compound, symmetry, system, theory, result, lab value
ordered ZnSe0.5Te0.5, #156, -, PBE, a 4.202 Å; c 20.68 Å, -
Ti3Ta3Ru4Cu2, #164, "scandium at the titanium position (ScTi) (14-fold site), 8.33% Sc", r2SCAN, a 4.385 Å; c 10.81 Å; mean dopant-site bond length (CN = 14) 2.904 Å; volume change per atom 0.513 %, -
BiCuSeO, P4/nmm, "S substituting for Se, 1 in 8", r2SCAN, a 3.916 Å; c 8.972 Å; mean dopant-site bond length (CN = 4) 2.363 Å; volume change per atom -0.864 %, -
marcasite-type FeSe2, Pnnm, "Sb substituting for Se, 1 in 16", PBEsol, a 4.783 Å; b lattice parameter 5.726 Å; c 3.538 Å; mean dopant-site bond length (CN = 4) 2.501 Å; volume change per atom 1.783 %, -
MgMn3F8, #71, -, PBE, a 6.535 Å; b lattice parameter 6.895 Å; c 6.898 Å, -
Pt8In2As, #123, -, r2SCAN, a 4.011 Å; c 11.20 Å, "a = 3.987, c = 11.079 Å (tetragonal)"
TaW, #65, -, PBE, a 3.240 Å; b lattice parameter 4.616 Å; c 4.558 Å; crystal density 17.77 g/cm^3; average nearest-neighbour interatomic distance 2.796 Å; shortest interatomic distance d_min 2.796 Å, -
AlPS4 (aluminum thiophosphate), #82, "germanium at the phosphorus position (GeP), 20% Ge", r2SCAN, a 5.549 Å; c 8.903 Å; mean dopant-site bond length (CN = 4) 2.211 Å; volume change per atom 0.701 %, -
Ti2Nb2CN3, #139, "tantalum at the niobium position (TaNb), 1 in 8", PBEsol, a 4.331 Å; c 8.615 Å; mean dopant-site bond length (CN = 6) 2.148 Å; volume change per atom 0.017 %, -
InGaAlAs3, #156, "lead at the indium position (PbIn), 1 in 4", r2SCAN, a 4.134 Å; c 10.19 Å; mean dopant-site bond length (CN = 4) 2.733 Å; volume change per atom 2.052 %, -
Ru11Pt, #25, "iron at the ruthenium position (FeRu) (site 1 of 7), 9.09% Fe", PBE, a 2.717 Å; b lattice parameter 12.89 Å; c 4.709 Å; mean dopant-site bond length (CN = 12) 2.676 Å; volume change per atom -1.169 %, -
MoH, #131, "fluorine at the hydrogen position (FH), 6.25% F", PBE, a 2.989 Å; c 4.387 Å; mean dopant-site bond length (CN = 4) 2.178 Å; volume change per atom 3.127 %, -
B2S2Te, #109, -, PBE, a 6.252 Å; c 8.735 Å, -
Zn6S5Se, #156, -, PBE, a 3.883 Å; c 19.06 Å, -
Ga2AlNAs2, #44, -, PBEsol, a 3.710 Å; b lattice parameter 3.781 Å; c 15.40 Å; crystal density 5.077 g/cm^3; average nearest-neighbour interatomic distance 2.215 Å; shortest interatomic distance d_min 2.012 Å, -
Ag4TiS4, #121, -, PBEsol, a 5.900 Å; c 10.83 Å; crystal density 5.355 g/cm^3; average nearest-neighbour interatomic distance 2.398 Å; shortest interatomic distance d_min 2.314 Å, -
YGa2ScN4, P3m1, -, PBEsol, a 3.389 Å; c 10.96 Å; crystal density 5.015 g/cm^3; average nearest-neighbour interatomic distance 2.013 Å; mean bond length at the Sc site for 4-fold coordination 2.088 Å, -
ordered Ga0.6Al0.4As, #8, -, PBEsol, a 13.30 Å; b lattice parameter 4.011 Å; c 9.822 Å, -
monoclinic germanium arsenide, -, -, r²SCAN+D3(BJ), a 15.81 Å; b lattice parameter 3.790 Å; c 9.564 Å; crystal density 5.251 g/cm^3; average nearest-neighbour interatomic distance 2.448 Å; lattice angle β of the conventional cell 102.4 degrees, "density 5.37 g/cm³ (SiAs type, directly measured density)"
HfZr2S6, P-3m1, -, PBEsol, a 4.689 Å; c 8.675 Å, -
Ga3Al3P5As, #25, "tin at the phosphorus position (SnP) (site 1 of 3), 1 in 10", PBE, a 3.922 Å; b lattice parameter 11.96 Å; c 5.625 Å; mean dopant-site bond length (CN = 4) 2.618 Å; volume change per atom 3.239 %, -
SnBi, -, "(001)-oriented film, about 10 Å thick", PBEsol, a 6.383 Å; b lattice parameter 11.08 Å; average nearest-neighbour interatomic distance 3.076 Å; thickness between the outermost atoms 7.651 Å, -
ordered Hf0.75Zr0.25C, #166, "molybdenum at the hafnium position (MoHf) (site 2 of 2), 1 in 12", PBE, a 3.282 Å; c 32.16 Å; mean dopant-site bond length (CN = 6) 2.264 Å; volume change per atom -1.360 %, -
ordered SrHf0.5Ti0.5O3, #87, -, PBE, a 5.670 Å; c 8.121 Å; crystal density 6.329 g/cm^3; average nearest-neighbour interatomic distance 2.123 Å; mean bond length at the Sr site for 12-fold coordination 2.854 Å, -
ordered Mg0.5Cd0.5Te, #160, -, PBEsol, a 4.576 Å; c 22.34 Å, -
TiAlC2, R-3m, "B substituting for C, 1 in 14", PBE, a 3.090 Å; c 14.71 Å; mean dopant-site bond length (CN = 6) 2.286 Å; volume change per atom 1.162 %, -
V3Co, #223, -, PBEsol, a 4.603 Å, a = 4.68 Å (A15)
LaYAl2O6, #155, "tin at the aluminum position (SnAl), 1 in 8", PBEsol, a 5.396 Å; c 13.04 Å; mean dopant-site bond length (CN = 6) 2.132 Å; volume change per atom 4.164 %, -
CrCl3 (chromium(III) chloride), #153, -, rev-vdW-DF2, a 5.941 Å; c 18.48 Å, "a = 6, c = 17.3 Å (hexagonal CrCl3 type)"
PbCdS2, #166, "bismuth at the lead position (BiPb), 1 in 7", PBEsol, a 3.997 Å; c 19.56 Å; mean dopant-site bond length (CN = 6) 2.848 Å; volume change per atom -0.068 %, -
SnSb2Te4, #166, -, rev-vdW-DF2, a 4.366 Å; c 41.51 Å; crystal density 6.343 g/cm^3; average nearest-neighbour interatomic distance 3.084 Å; average layer spacing d_avg 13.84 Å, "a = 4.296, c = 41.542 Å (powder X-ray diffraction at room temperature), density 6.493 g/cm³ (trigonal, calculated from lattice parameters)"
ordered Hf0.5Zr0.5C, #166, -, PBE, a 3.309 Å; c 16.20 Å, -